Calculated properties

tetragonal LaAu$_{2}$Ge$_{2}$ (space group I4/mmm, tetragonal) / SCAN / longitudinal velocity of sound 3.72 km/s / transverse speed of sound 1.80 km/s / Debye temperature 218 K
monoclinic Ca$_{4}$GdO(BO$_{3}$)$_{3}$ (space group Cm, monoclinic) / LAK / V/N 12.7 Å^3/atom [expt.: volume = 12.49 Å³/atom (diffraction)]
1T-HfTe$_{2}$ (space group P-3m1, trigonal) / r2SCAN+D4 / theoretical bandgap energy 0.00 eV
CsCl-type CsBr (space group Pm-3m, cubic) / PBE+D3 / TO phonon frequency at Γ 66.9 cm^-1 [expt.: zone-centre TO phonon = 73 cm⁻¹ (CsCl type, infrared reflectivity oscillator fit)]